Calculations on the (001) surface of rutile TiO2 in P42/mnm (5.9 Å film) with revPBE (remark: doubtful: it includes the strain energy of another functional's geometry) yield a surface energy of 0.64 J m-2. In experiments on TiO2 (rutile, P42/mnm), the mean surface energy is 2.2 J/m² (anhydrous surface).
Calculations on the point defect Va(Nb)^{0} in YNbSe4 in No. 187 (simulation box of 24 atoms) with PBE+D3(BJ) yield an average outward movement of the atoms coordinating the defect site of 0.093 angstrom and a largest host-atom relaxation distance of 0.108 angstrom.
With PBE, we obtain for ordered CdS0.25Se0.75(010) surface in No. 8 (4.3 Å thick) a surface energy of 0.21 J m-2.
Calculations on Y2C2IBr in No. 8 with PBE+D3(BJ) yield a ΔE_f of -1.17 eV/atom.
Calculations on the point defect Ge(Si)^{0} in SnGe4Si in No. 156 (simulation box of 24 atoms) with PBE yield a density of electronic states g(E) within roughly 0.4 eV on either side of the Fermi level of 0.064 states/eV per atom.
Calculations on a sheet of ordered Sn0.5Ge0.5S2 in No. 10 (layer count 2) with r2SCAN yield a valence band maximum below the vacuum level of 6.75 eV.
Calculations on Zn2CdHg3S3Te3 in No. 8 with PET-OMat-S (machine-learned potential) yield a V/N of 29.3 Å³ per atom.
Calculations on Li2Ga2TeSe3 in Fmm2 with PBEsol yield a transverse sound velocity v_t of the polycrystalline aggregate of 1.859 km/s and a Debye temperature from elastic constants of 213.9 K.
Calculations on a sheet of InGaSSe with HSE06 yield a computed largest eigenvalue gap in the neighborhood of the Fermi level of 2.445 eV and a computed highest occupied to lowest unoccupied eigenvalue gap of 2.445 eV.
Calculations on a (10-10) film of indium(III) antimonide (around 12 angstroms thick, outermost antimony swapped out for bismuth) with PBE+D3 yield an electron affinity of 3.62 eV.
Calculations on Sn2TiSiO8 in No. 71 with HSE06 yield a computed VBM–CBM gap of 3.48 eV.
Calculations on Ge substituting for Al (site 2 of 3) in Be2Al3GaO8 in Pm (1 in 9) with PBE yield a lattice constant a of 7.678 angstrom, a b of 3.005 angstrom, a unit-cell edge length c of 7.684 angstrom, a ⟨d_NN⟩ (dopant site, 4-fold coordination) of 1.893 angstrom and a per-atom volume change ΔV/V_0 of 1.681 %.
With PET-OMat-S (machine-learned potential), we obtain for Hf3C2N in No. 71 a V/N of 12.3 Å³ per atom.
With PBE, we obtain for the point defect In(Sc)^{0} in InScO3 in No. 194 (simulation box of 30 atoms) an average outward movement of the atoms coordinating the defect site of 0.047 angstrom and a largest host-atom relaxation distance of 0.061 angstrom.
With PBE, we obtain for matlockite-type lanthanum oxychloride(100) surface (8.3 Å thick) a mean nearest-neighbor separation of 2.549 angstrom, a film thickness (nucleus to nucleus) of 6.324 angstrom and a smallest interatomic separation of 2.270 angstrom.
Calculations on GST-225(010) surface in No. 8 (6.0 Å thick) with PBEsol yield a valence band maximum below the vacuum level of 4.37 eV.
Calculations on SbAsS3 in Pmn21 with PBE0@PBE yield a computed VBM–CBM gap of 2.14 eV. When SbAsS3 (amorphous) is measured, the optical gap is 1.93 eV (film, 298 K, indirect allowed Tauc fit, as-prepared, optical transmission).
With HSE06, we obtain for ordered Mg0.5Zn0.5Se(11-20) surface in No. 160 (10.2 Å thick) a computed VBM–CBM gap of 3.22 eV.
With PW91, we obtain for Cs2Te3 in No. 36 a reciprocal of the direction-averaged inverse hole effective mass of 1.029 m0.
Calculations on a sheet of iron phosphorus trisulfide in No. 12 (layer count 2) with rev-vdW-DF2 yield a work function Φ of 5.44 eV. Measurements on FePS3 (layered van der Waals crystal, C2/m) find a work function of 4.9 eV ((001) face, UPS).
Calculations on Bi substituting for Nb (next to 3 C and 2 N) in Nb3VC2N2 in P-6m2 (16.7% Bi) with LDA yield a density of electronic states g(E) within roughly 0.4 eV on either side of the Fermi level of 0.497 states/eV per atom.
Calculations on VMoC(100) surface in No. 119 (6.2 Å thick) with PBEsol yield a mean nearest-neighbor separation of 2.008 angstrom, a film thickness (nucleus to nucleus) of 4.421 angstrom and a smallest interatomic separation of 1.928 angstrom.
With PBEsol, we obtain for W6Mo in No. 12 a V/N of 15.6 Å³ per atom.
With PBEsol, we obtain for ordered HgTe0.25Se0.75 in No. 215 a V/N of 30.4 Å³ per atom.